Calculated properties

CsNbN2 [I-42d]
functional: r2SCAN
formation energy per atom: -1.0 eV/atom

LuCuMg3S5 [Cmcm]
functional: r2SCAN
formation energy per atom: -1.6 eV/atom

tetragonal TiPt5Ga [P4/mmm, no. 123]
functional: r2SCAN
formation energy per atom: -0.8 eV/atom

triclinic LiCaYMg3N4 [P1, no. 1]
functional: r2SCAN+rVV10
formation energy per atom: -1.1 eV/atom

Mg2SnGeN4 [Pmn21]
functional: r2SCAN+rVV10
formation energy per atom: -0.7 eV/atom

NiV2O4 [Imma]
functional: r2SCAN
formation energy per atom: -2.2 eV/atom

orthorhombic Ca3ZnSi2 [Pnma, no. 62]
functional: r2SCAN
formation energy per atom: -0.5 eV/atom

tetragonal NaNi2Ge2 [I-42m, no. 121]
functional: r2SCAN
formation energy per atom: -0.2 eV/atom

tetragonal AlO(OH) [I4/m, no. 87]
functional: r2SCAN
formation energy per atom: -2.4 eV/atom
experiment: AlO(OH) (boehmite, Cmcm): formation enthalpy = -1000 kJ/mol (298 K)

hexagonal Ti2Os3Si [P6_3/mmc, no. 194]
functional: r2SCAN
formation energy per atom: -0.4 eV/atom

forsterite (Mg2SiO4)
functional: HSEsol
formation energy per atom: -3.0 eV/atom
experiment: formation enthalpy = -2174 kJ/mol (298 K)

cubic NaPd7O12 [Im-3, no. 204]
functional: r2SCAN
formation energy per atom: -0.6 eV/atom

hexagonal SiTe2 [P6_3mc, no. 186]
functional: r2SCAN+D4
formation energy per atom: 0.0 eV/atom

tetragonal Li2Mg5N4 [I-42m, no. 121]
functional: r2SCAN
formation energy per atom: -0.8 eV/atom

monoclinic NiP2 [C2/c, no. 15], spin polarisation off
functional: r2SCAN
formation energy per atom: -0.4 eV/atom
experiment: NiP2 (C2/c): formation enthalpy = -129.3 kJ/mol (298 K, relative to white phosphorus)

B2 VRu [Pm-3m]
functional: r2SCAN
formation energy per atom: -0.3 eV/atom

BaSrCuSF3 [P4/nmm]
functional: r2SCAN
formation energy per atom: -3.1 eV/atom

tetragonal Zn4PS2Br [I-4, no. 82]
functional: r2SCAN
formation energy per atom: -0.8 eV/atom

tetragonal Rb2MgAlGe2 [P-4m2, no. 115]
functional: PBEsol
formation energy per atom: -0.2 eV/atom

monoclinic Ca3N2 [C2/m, no. 12]
functional: r2SCAN
formation energy per atom: -0.9 eV/atom
experiment: Ca3N2 (Ia-3): formation enthalpy = -439 kJ/mol, or -0.911 eV per atom (by oxide melt drop solution calorimetry)

monoclinic KPdNb7O19 [Pc, no. 7]
functional: r2SCAN
formation energy per atom: -2.7 eV/atom

Re10OsC3N2 [P3m1]
functional: r2SCAN
formation energy per atom: -0.1 eV/atom

SnSe2 [P2/m]
functional: r2SCAN+rVV10
formation energy per atom: -0.4 eV/atom
experiment: SnSe2 (P-3m1): formation enthalpy = -120 kJ/mol (298 K, thermochemical tables)

trigonal Y4O [P-3m1, no. 164]
functional: r2SCAN
formation energy per atom: -1.2 eV/atom

monoclinic Li2IrO3 [C2/c, no. 15]
functional: r2SCAN
formation energy per atom: -1.6 eV/atom

triclinic GdGaAl22Ge6O48 [P1, no. 1]
functional: r2SCAN
formation energy per atom: -2.9 eV/atom

thoreaulite (SnTa2O6)
functional: r2SCANh
formation energy per atom: -2.7 eV/atom

rhombohedral Cs9K3B24O40Br4 [R3m, no. 160]
functional: PBE0
formation energy per atom: -2.4 eV/atom

orthorhombic Se2S6 [Fddd, no. 70]
functional: r2SCAN+rVV10
formation energy per atom: 0.0 eV/atom

monoclinic BiSbO3 [P2_1, no. 4]
functional: r2SCAN
formation energy per atom: -1.3 eV/atom

orthorhombic HfMoCo2Si2 [Cmc2_1, no. 36]
functional: r2SCAN+rVV10
formation energy per atom: -0.6 eV/atom

Heusler Ru2HfSn [Fm-3m, no. 225]
functional: r2SCAN+rVV10
formation energy per atom: -0.7 eV/atom